{"formula": "Ti3Ni4", "sg": "R-3", "xc": "EAM (force field)", "volume [Å³ per atom]": 13.7, "measured": "volume = 13.03 Å³/atom (293 K, diffraction)"}
{"formula": "trigonal ordered Sn0.5Si0.5C", "sg": "P3m1, #156", "xc": "DFT (PBE)", "volume [Å³ per atom]": 13.4}
{"formula": "monoclinic YIn2N3", "sg": "C2/c, #15", "case": "biaxially strained by -4.5% in the (001) plane", "xc": "DFT (r2SCAN)", "volume [Å³ per atom]": 12.5}
{"formula": "hexagonal SnC", "sg": "P63mc, #186", "case": "biaxially strained by +2% in the (0001) plane", "xc": "DFT (PBEsol)", "volume [Å³ per atom]": 16.4}
{"formula": "CaOsO3", "sg": "I4/mcm", "xc": "DFT (LDA)", "volume [Å³ per atom]": 11.2}
{"formula": "tetragonal BaPbO2S", "sg": "P4/mmm, #123", "case": "external pressure of 10 GPa", "xc": "CHGNet 0.3.0 (machine-learned potential)", "volume [Å³ per atom]": 18.4}
{"formula": "trigonal Ag2CuIn", "sg": "P3m1, #156", "case": "external pressure of 4 GPa", "xc": "DFT (PBEsol)", "volume [Å³ per atom]": 16.5}
{"formula": "hexagonal Rb3Sb", "xc": "DFT (PBEsol)", "volume [Å³ per atom]": 47.7}